Computed values

* cubic Ba2RuInO6 (space group Fm-3m): TASK (remark: not the ground state) magnetic moment per atom 0.30 Bohr magnetons per atom
* trigonal TiMnTe4 (space group P-3m1): MN15-L magnetic moment per atom 0.52 Bohr magnetons per atom
* orthorhombic VSiC2 (space group Pmn2_1), on the lattice of WSiC2: DFT-r2SCAN magnetic moment per atom 0.24 Bohr magnetons per atom
* NaMoTl2F6 (space group Fm-3m): r²SCAN+rVV10 magnetic moment per atom 0.30 Bohr magnetons per atom
* tetragonal Fe2PtPd (space group P4/mmm), +0.8% biaxial strain in the (001) plane: DFT-HSE06 magnetic moment per atom 1.87 Bohr magnetons per atom
* 1T-VSe2 (space group P-3m1), +1.6% biaxial strain in the (0001) plane, other dimensions held: HSE06+D3(BJ) magnetic moment per atom 0.34 Bohr magnetons per atom
* monoclinic CaMnCl6 (space group C2): DD-r²SCANH magnetic moment per atom 0.38 Bohr magnetons per atom
* rhombohedral Fe5CoTe6 (space group R-3): PBEsol+SOC magnetic moment per atom 1.08 Bohr magnetons per atom
* tetragonal Ag2MnSnS4 (space group I-42m): DFT-PBEsol magnetic moment per atom 0.00 Bohr magnetons per atom
* KErS2 (space group R-3m): PBEsol+SOC (remark: not the ground state) magnetic moment per atom 0.71 Bohr magnetons per atom
* cubic HfCo2Ga (space group Fm-3m): DFT-HSE06 magnetic moment per atom 0.74 Bohr magnetons per atom; vs experiment: saturation moment per atom 0.15 μB
* TaNi2Ga (space group Fm-3m), on the lattice of HfNi2Ga: DFT-r2SCAN magnetic moment per atom 0.00 Bohr magnetons per atom
* Zr3FeZn2 (space group P4/mmm): r²SCAN+rVV10 magnetic moment per atom 0.07 Bohr magnetons per atom
* cubic VAu3 (space group Pm-3m): DFT-PBEsol magnetic moment per atom 0.85 Bohr magnetons per atom
* Ni2MnCu (space group C2/c): DFT-PBEsol (remark: not the ground state) magnetic moment per atom 1.06 Bohr magnetons per atom
* rhombohedral Cu2MoBr6 (space group R-3), -2.4% biaxial strain in the (0001) plane: rVV10 magnetic moment per atom 0.22 Bohr magnetons per atom
* tetragonal Mn3Ge (space group I4/mmm), +0.5% biaxial strain in the (100) plane: DFT-PBEsol (remark: not the ground state) magnetic moment per atom 1.17 Bohr magnetons per atom; vs experiment: unstrained Mn3Ge (D0_22, I4/mmm): saturation moment per atom 0.23 μB (298 K, composition Mn3.4Ge)
* cubic MoCu3 (space group Pm-3m), on the lattice of MoZn3: WC magnetic moment per atom 0.40 Bohr magnetons per atom
* ilmenite TiNiO3 (space group R-3): DFT-PBEsol (remark: not the ground state) magnetic moment per atom 0.40 Bohr magnetons per atom; vs experiment: saturation moment per atom 0.446 μB (in a saturating field, 1.5 K, pulsed-field magnetisation)
* BaNi3Ag2 (space group P6/mmm), on the lattice of BaPt3Ag2: SCAN magnetic moment per atom 0.32 Bohr magnetons per atom
* rhombohedral CdRuF6 (space group R-3): DFT-HSE06 magnetic moment per atom 0.25 Bohr magnetons per atom
* Nd2AuZnSi2 (space group P-6m2), at 2 GPa: LDA (VWN) magnetic moment per atom 1.19 Bohr magnetons per atom
* rhombohedral CoNi (space group R-3m): HISS magnetic moment per atom 1.50 Bohr magnetons per atom; vs experiment: CoNi (alloy, Fm-3m): saturation moment per atom 1.235 μB (magnetic induction)
* Cs2MoOBr5 (space group I4mm), +3% biaxial strain in the (001) plane: DFT-PBEsol magnetic moment per atom 0.11 Bohr magnetons per atom
* orthorhombic MgNiO2 (space group Pmmm), -4.5% uniaxial strain along [001]: mBJ magnetic moment per atom 0.00 Bohr magnetons per atom
* cubic ScPdCoGa (space group F-43m): DFT-r2SCAN (remark: not the ground state) magnetic moment per atom 0.27 Bohr magnetons per atom
* CrRh4 (space group I4/m), -0.5% uniaxial strain along [100]: WC magnetic moment per atom 0.33 Bohr magnetons per atom
* trigonal HfMn2Pt9 (space group P-3m1): optB88-vdW magnetic moment per atom 0.71 Bohr magnetons per atom
* CoTaO3 (space group R-3), on the lattice of CoVO3: DFT-HSE06 magnetic moment per atom 0.40 Bohr magnetons per atom
* KRuF6 (space group R-3): HISS magnetic moment per atom 0.38 Bohr magnetons per atom
* orthorhombic Ni5As (space group Cmmm): DFT-PBEsol magnetic moment per atom 0.04 Bohr magnetons per atom
* cubic V3In (space group Pm-3n), on the lattice of Ta3In: MS-PBEl magnetic moment per atom 0.55 Bohr magnetons per atom